Calculated properties

Crystal; Space group; Case; Method; Remark; Result; expt.
Mg₂TiIr₅B₂; P4/mbm; -; PBEsol, at 300 K with vibrations; -; PBEsol volume at 300 K including vibrational effects 13.16 Å3/atom; -
Li3LaBi2; P-3m1; -; r2SCAN; -; ΔHf -0.89 eV per atom; -
Co3Cu2Be2Ga2; I4/mmm; -; r2SCAN; -; "density 8.11 g/cc; crystal binding energy relative to isolated atoms 4.07 eV per atom; total density of states (TDOS) at EF 0.21 per eV per atom"; -
LiScSe₂; P3̄m1; -; r2SCAN; -; net magnetic moment μ 0.00 μB/atom; -
La6PbBiO2; Fm-3m; -; r2SCAN; -; "density 8.13 g/cc; E_compound − E_competing phases 69 meV atom⁻¹; crystal binding energy relative to isolated atoms 5.08 eV per atom; total density of states (TDOS) at EF 1.05 per eV per atom"; -
Dy₂Ge₂O₇ (dysprosium pyrogermanate); P2₁/c; NSP calculation; r2SCAN; -; density 7.21 g/cc; -
BaMg₄P; Cmmm; -; r2SCAN; -; net magnetic moment μ 0.00 μB/atom; -
C₄H₅O₂N₃; P1; -; r2SCAN+D4; -; mean atomic volume 9.3 Å3/atom; volume 9.69 Å³/atom (105 K, diffraction)
NpRh₃; Pm3̄m; -; r2SCAN; -; ΔHf -0.56 eV per atom; -
Na₂LiCoF₆; R3̄; NSP calculation; r2SCAN+U; -; calculated lowest direct bandgap 3.72 eV; -
Ti₄PdSb; I422; -; r2SCAN; -; "density 6.43 g/cc; crystal binding energy relative to isolated atoms 4.56 eV per atom; total density of states (TDOS) at EF 0.693 per eV per atom"; -
PbMgSe₂; Pmn2₁; -; LDA; -; net magnetic moment μ 0.00 μB/atom; -
RaBeCl4; I41/a; -; LDA; -; "TDDFT reflectance at 58.4 nm 12.9 %; TDDFT reflectance at 30.4 nm 0.35 %; 1/α at 58.4 nm (TDDFT) 9.2 nm; 1/α at 30.4 nm (TDDFT) 172.0 nm; attenuation length at λ = 30.4 nm normalized to its value at λ = 58.4 nm 18.7"; -
CrSeCl; Pmmn; -; r2SCAN+rVV10; -; "electron density-of-states effective mass 2.19 m0; smallest principal value of the conduction-band effective mass tensor 0.21 m0; maximum directional electron effective mass 11.52 m0; interband spacing to the next-higher band at the electron band edge 0.20 eV; hole DOS mass 0.88 m0; smallest principal effective mass of holes 0.26 m0"; -
Y₂S₃ (yttrium sulfide); Ia3̄; NSP calculation; r2SCAN+rVV10; -; "density 3.59 g/cc; crystal binding energy relative to isolated atoms 6.00 eV per atom"; "Y2S3 (P21/m): cohesive energy 5.91 eV per atom (heats of formation); Y2S3 (monoclinic, P21/m): density 3.87 g/cm³ (theoretical density)"
GaCrO₃; R3c; -; r2SCAN+U+rVV10; -; net magnetic moment μ 0.60 μB/atom; -
IrIn₃; Pnma; -; r2SCAN; -; "density 10.66 g/cc; E_compound − E_competing phases -24 meV atom⁻¹; crystal binding energy relative to isolated atoms 3.85 eV per atom; total density of states (TDOS) at EF 0.37 per eV per atom"; -
Ca₂Pd₂In; C2/c; -; r2SCAN; -; "total solar absorptance of a smooth, flat surface 36 %; quasi-static Q_LSPR (−ε1/ε2) at 300 nm 0.00; reflectivity R(λ = 300 nm) 30 %; visible light transmittance of a film 10 nm thick 38 %; reflectance difference between polarizations at 300 nm 9 points; ωp,mid/ωp,max (principal values) 0.67"; -
SbOBr (antimony oxybromide); C2/m; -; r2SCAN+D4; -; ΔHf -1.12 eV per atom; -
Cs₂NaAl₃F₁₂; R3̄m; -; r2SCAN; -; clamped-ion dielectric permittivity ε(∞) 2.04; -
Tb₂Ni₃Si₁₀; Cmmm; -; r2SCAN; -; ΔHf -0.46 eV per atom; -
LiYPd₂As₂; P6₃/mmc; -; r2SCAN; -; net magnetic moment μ 0.00 μB/atom; -
stibioclaudetite (SbAsO3); P21/c; -; r2SCAN; -; optical dielectric constant calculated with r2SCAN 4.22; -
BaAu₅; P6/mmm; -; PBEsol, quasi-harmonic to first order; -; "αL (directional mean, 300 K, PBEsol) 15.9 10⁻⁶/K; average αL (PBEsol, 300–1000 K) 16.2 10⁻⁶/K; mode-averaged Grüneisen parameter at 300 K calculated with the PBEsol functional 2.44; (∂P/∂T)_V at 300 K from PBEsol 4.68 MPa/K"; -
LuZn3N3; P63/mmc; -; r2SCAN; -; conduction-band effective mass 0.14 m0; -
LiTlSe; P4/nmm; -; r2SCAN; -; "clamped-ion dielectric permittivity ε(∞) 7.65; min. optical phonon freq. (Γ point) 28 1/cm; highest phonon frequency at Γ with the non-analytical term correction 405 1/cm; mean polar phonon frequency 37 1/cm"; -
AgBiCdSe₃; Imm2; -; r2SCAN+rVV10; without LO-TO splitting; highest optical phonon frequency at Γ 163 1/cm; -
Cs₂ZrAsF₃; P3m1; -; r2SCAN; -; "density 4.16 g/cc; E_compound − E_competing phases 188 meV atom⁻¹; crystal binding energy relative to isolated atoms 4.32 eV per atom"; -
CsAuP; C2/m; -; r2SCAN+rVV10; -; calculated lowest direct bandgap 0.91 eV; -
rock-salt SnAs; Fm-3m; -; r2SCAN; -; "electrical resistivity due to phonon scattering at 300 K along the least resistive direction 9.39 μΩ·cm; maximum-to-minimum directional resistivity ratio 1.00; phonon-limited resistivity at 77 K from the Ziman formula (r2SCAN) 1.69 μΩ·cm; phonon-limited temperature coefficient of resistivity α (r2SCAN, 300 K) 0.35 % per K; electron transport lifetime τtr at 300 K (Drude model, r2SCAN) 6.7 fs; unscreened plasma frequency ωp from the r²SCAN functional 8.80 eV"; -
Hf₂Si (dihafnium silicide); I4/mcm; compare: elements; RPBE; -; "RPBE equilibrium volume 19.15 Å3/atom; formation energy computed using the RPBE functional -0.717 eV per atom"; formation enthalpy -190 kJ/mol (298 K)
Ga2TeSe2; Cc; -; G0W0@r2SCAN; -; "lowest direct Eg^QP (G0W0 from r2SCAN) 2.33 eV; ΔEg (direct minus fundamental, G0W0 from r²SCAN) 0.00 eV"; -